Formula & Symmetry & System & Functional & Remark & Result & lab value \\
\hline
YPt5Al2 & I4/mmm, #139 & - & r²SCAN & - & volume 15.8 Å³/atom & - \\
Ga3PAsSb & Cm, #8 & - & revTPSS & doubtful: it includes the strain energy of another functional's geometry & formation energy -0.20 eV/atom & - \\
(0 0 1) RhBiSe surface & P213, #198 & 6.3 Å film & vdW-DF-cx & - & work function 4.33 eV & - \\
GdBiO4 & P21/c & - & BEEF-vdW & doubtful: it includes the strain energy of another functional's geometry & formation energy -2.03 eV/atom & - \\
powellite (CaMoO4) & - & - & vdW-DF2 & - & calculated smallest direct gap 3.593 eV & band gap 4.5 eV (tetragonal scheelite, single crystal, optical absorption) \\
BaCaBiBr & R-3m, #166 & neutral V_Bi, 32-atom cell & optB86b-vdW & doubtful: the moment doesn't fit the electron count, so bands are partly filled on this k-mesh & net spin moment of the cell 0.885 μB; largest spin moment on one atom 0.041 μB & - \\
(11-20) RbAlPH surface & P63mc, #186 & 4.0 Å film & HLE17 & - & electron affinity 1.60 eV & - \\
Rb2HgO2 & I4/mmm, #139 & Se_O, 1 in 18 & HISS & - & calculated widest gap near the Fermi level 4.189 eV; calculated gap between filled and empty levels 4.189 eV & - \\
WTiO4 & I41md, #109 & - & r²SCAN & - & formation energy -2.62 eV/atom & - \\
ZrTe3 & P21/m, #11 & S_Te (site 1 of 3), 1 in 24 & r2SCAN+D3(BJ) & - & lattice constant a 5.870 Å; lattice constant b 3.909 Å; lattice constant c 10.23 Å; mean distance from the doped site to its 4 nearest neighbours 2.743 Å; change in volume per atom -0.591 % & - \\
(1 0 0) Ca2SnO4 surface & Pbam, #55 & 5.7 Å film & HSE06 & - & calculated band gap 2.77 eV & bulk Ca2SnO4 (Pbam): band gap 5.05 eV \\
MgTiNb2O8 & C2, #5 & neutral V_Nb (4-fold site), 24-atom cell, from the pure elements & vdW-DF2 & doubtful: the cell isn't fully relaxed & formation energy 15.28 eV & - \\
(1 0 0) Sc4TiN4 surface & I4/m, #87 & 10.4 Å film & PBEsol & - & work function 2.57 eV & - \\
(0 0 1) Y4RhNi surface & C2/c, #15 & 7.6 Å film & PBEsol & - & density of states within about 0.2 eV of the Fermi level 1.144 states/eV per atom & - \\
LaAlWO6 & P312, #149 & - & PET-OMat-S (machine-learned potential) & - & bulk modulus 139 GPa & - \\
SnBiSbTe4 & P2/m, #10 & nanosheet, 1 layer & r2SCAN+rVV10 & - & electron effective mass 0.12 m_e & - \\
ordered Sb2SSe0.5Te1.5 & Cm, #8 & - & PET-OMAD-S+D3(BJ) (machine-learned potential) & - & volume 26.2 Å³/atom & - \\
(3 1 1) fcc Ag surface & - & 7.3 Å film & r²SCAN & - & density of states within about 0.2 eV of the Fermi level 0.254 states/eV per atom & - \\
HfZrCN & P3m1, #156 & - & OFR2 & - & density of states within about 0.4 eV of the Fermi level 0.254 states/eV per atom & - \\
ScTiGe4 & Amm2, #38 & - & MACE-MPA-0 (machine-learned potential) & - & lowest optical phonon at the zone centre (negative if imaginary) 91.42 cm⁻¹ & - \\
CaSiO3 & Cmcm, #63 & - & PBEsol & - & volume 9.3 Å³/atom & CaSiO3 (P-1): volume 13.26 Å³/atom (diffraction) \\
ZrPdSb & Pnma, #62 & neutral Zr_Pd, 24-atom cell & r²SCAN & - & mean outward shift of the defect site's first shell of neighbours 0.130 Å; largest shift of a host atom 0.273 Å & - \\
(1 1 0) Sr2Rh3Sb4 surface & Fmmm, #69 & 10.3 Å film & vdW-DF3-opt2 & - & work function 3.95 eV & - \\
LaGa2Si2 & P-3m1, #164 & - & mBEEF & - & density of states within about 0.2 eV of the Fermi level 0.361 states/eV per atom & - \\